DFT results

tetragonal EuIr2Si2 (I4/mmm) by rVV10 → volume 18 Å³/atom [lab value: volume 16.78 Å³/atom (diffraction)]
C49 zirconium disilicide by r²SCAN → lattice constant a 3.687 Å, lattice constant b 14.868 Å, lattice constant c 3.666 Å [lab value: a = 3.698, b = 14.761, c = 3.665 Å (X-ray powder diffraction, on the paper's own axes)]
filled skutterudite LaFe4Sb12 by rVV10 → volume 24 Å³/atom
orthorhombic Ta2NiS5 (tantalum nickel sulfide) (Cmcm) by vdW-DF-cx → volume 19 Å³/atom